DFT results

DFT (PBE) run on SnSi3C2Ge2 in Cm finished: atomic volume = 16 Å³/atom
MACE-MPA-0 (machine-learned potential) run on GaAlO₃ in No. 221 finished: atomic volume = 10 Å³/atom
r2SCAN meta-GGA run on Ti₄AlC₂As in No. 187, +1% uniaxial strain parallel to [11̄00] finished: atomic volume = 14 Å³/atom
PET-OMat-S+D3(BJ) (machine-learned potential) run on ordered Sb₂Se₀.₅Te₂.₅ in No. 166, ε_biax = -1.5% in the (001) plane finished: atomic volume = 31 Å³/atom
DFT-LDA run on TaNbVN₃ in No. 156, +1% uniaxial strain parallel to [11̄00] finished: atomic volume = 10 Å³/atom
SevenNet-l3i5 (machine-learned potential) run on Pb₂CuTeO₆ in No. 87, ε_biax = -1% in the (001) plane finished: atomic volume = 13 Å³/atom
CHGNet 0.3.0 (machine-learned potential) run on Ca₂VNbO₆ in No. 123 finished: atomic volume = 13 Å³/atom
Tersoff (force field) run on hexagonal-diamond Ge in P63/mmc finished: atomic volume = 23 Å³/atom; vs expt.: Ge (Fd-3m): volume = 22.63 Å³/atom (298 K, diffraction)